Computed values

compound; symmetry; system; measured; method; remark; result
SnCl3Br; Pmn21; -; -; MACE-MPA-0+D3(BJ) (machine-learned potential); without LO-TO splitting; highest phonon wavenumber at q = 0 (without LO–TO splitting) 364 1/cm
iron platinum; P4/nmm; -; -; HSE06; doubtful: it relaxed to a cell whose proportions differ from the given one's by over 8%; lowest Γ-point phonon frequency excluding acoustic modes (imaginary reported as negative) 83.45 1/cm
PbSnScLiO6; R3; -; -; MGGAC; -; electron band mass 0.45 m_e
Sc2Se2Te; Immm; -; -; PBEsol; -; bulk modulus 45 GPa
W2MoS6; Cm; +2.4% biaxial strain in the (001) plane, other dimensions held; -; HSE06+D3(BJ); -; calculated E_gap 1.40 eV
RuPt2Mo4Nb; P-4m2; -; -; HSE06; -; formation energy from the elements -0.24 eV atom⁻¹
CdAgNaS2; P3m1; -; -; PET-OMat-S (machine-learned potential); -; "C44 8.00 GPa; Poisson's ratio (Voigt–Reuss–Hill average) 0.321; aggregate compressional wave velocity VP 3.346 km s⁻¹; transverse sound velocity vt of the polycrystalline aggregate 1.720 km s⁻¹; Debye temperature ΘD from the average sound velocity 202.7 K"
rhombohedral aluminium carbide; -; +1.12% shear strain between [1-100] and [0001]; unstrained Al4C3 (hexagonal, R-3m): refractive index = 2.7 (at 589 nm); r2SCAN; -; "lowest Γ-point phonon frequency excluding acoustic modes (imaginary reported as negative) 178.5 1/cm; average high-frequency dielectric constant 7.241; directionally averaged long-wavelength refractive index 2.691"
SnPb4S3Se2; Imm2; -2% biaxial strain in the (100) plane; -; PBEsol; without LO-TO splitting; highest phonon wavenumber at q = 0 (without LO–TO splitting) 218 1/cm
Pt3Hf; Pm-3m; on the lattice of VPt3; -; HSE06; -; DOS within ~0.2 eV of EF 0.041 states/eV per atom
ordered SrHg2Al0.5In0.5Si; C2; -; -; rMS-RPBEl; -; calculated E_gap 0.00 eV
AlNaNH; P6_3mc; -; -; PBEsol; -; Debye temperature ΘD from the average sound velocity 716.2 K
Ga2C; P-3m1; -; -; r2SCAN; -; "DOS within ~0.2 eV of EF 0.172 states/eV per atom; mean carrier speed at the Fermi energy 9.523 10⁵ m/s; direction-averaged Drude plasma frequency 6.242 eV; free-carrier plasma energy in the ab plane 6.130 eV; Drude plasma frequency for light polarized along c 6.459 eV; bulk resistivity × MFP, directional mean 14.74 10⁻¹⁶ Ω m²"
ordered Ga1.5Al0.5PBi; Amm2; -; -; LDA; doubtful: it includes the strain energy of another functional's geometry; formation energy from the elements -0.08 eV atom⁻¹
Li2Mg2TlGaO6; C2; +1.5% biaxial strain in the (001) plane; -; HSE06; -; calculated min. direct gap 3.417 eV
diplatinum silicide; Fm-3m; -; -; PET-OMAD-S (machine-learned potential); -; bulk modulus 222 GPa
ordered Sr2.5Ca1.5RuN4; P1; -; -; MS0; doubtful: it includes the strain energy of another functional's geometry; formation energy from the elements -0.51 eV atom⁻¹
ordered MgS0.6Te0.4; I-4m2; -; -; PBEsol; -; bulk modulus 47 GPa
YCdRbCl6; P312; -; -; LAK; doubtful; directional harmonic mean hole mass ⟨1/mh*⟩⁻¹ 6.598 m_e
CoPtO2; R-3m; -; -; PBEsol; -; volume per atom 10.1 Å³/atom
Ag5Hf; P-62m; -; -; PBEsol; -; volume per atom 17.2 Å³/atom
ordered Na1.5Rb0.5AgBi; Pm; -; -; r2SCAN; doubtful; "average high-frequency dielectric constant 10.63; directionally averaged long-wavelength refractive index 3.260"
Ag2Pd; P-3m1; -; -; LDA; doubtful; mean carrier speed at the Fermi energy 8.056 10⁵ m/s
ordered SnS0.4Se0.4Te0.2; R3m; -; -; PBEsol; "doubtful: differences from other cells or methods may come from unequal k-meshes, smearings or other settings; without LO-TO splitting"; highest phonon wavenumber at q = 0 (without LO–TO splitting) 213 1/cm
Ta3N5; Cmcm; -; Ta3N5 (orthorhombic Ta3N5, Cmcm): highest zone-centre phonon = 910 cm⁻¹ (film, 300 K, Raman spectroscopy); PBEsol; without LO-TO splitting; highest phonon wavenumber at q = 0 (without LO–TO splitting) 884 1/cm
rutile (titania); -; at 2.5 GPa; TiO2 (P42/mnm) at ambient pressure: volume = 10.40 Å³/atom (diffraction); r2SCAN; -; volume per atom 10.3 Å³/atom
PbSb2Te4; R-3m; -; -; LDA; -; formation energy from the elements -0.18 eV atom⁻¹
Y2NBr3; C2/m; -; -; r2SCAN; -; mean Br–neighbor distance (3 nearest neighbors) 2.943 Å
ordered Ba0.5Sr0.25Ca0.25O; P2/m; +1.8% shear strain between [100] and [010]; -; MS1; -; "strain energy Es 0.824 meV per atom; tangential stress 0.790 GPa"
ZrWTi2Si4; Pm; -; -; PBEsol; -; "DOS within ~0.2 eV of EF 0.571 states/eV per atom; arithmetic mean of the Voigt and Reuss shear moduli 97.01 GPa; modulus of elasticity (Hill average) 245.5 GPa; Poisson's ratio (Voigt–Reuss–Hill average) 0.265; aggregate compressional wave velocity VP 6.739 km s⁻¹; transverse sound velocity vt of the polycrystalline aggregate 3.810 km s⁻¹"
3R-MoS2; R3m; -; volume = 17.73 Å³/atom (diffraction); PET-MAD-S 1.6+D3(BJ) (machine-learned potential); -; volume per atom 17.8 Å³/atom
trigonal Se; P3121; -; volume = 26.10 Å³/atom (diffraction); r2SCAN+D3(BJ); -; volume per atom 27.0 Å³/atom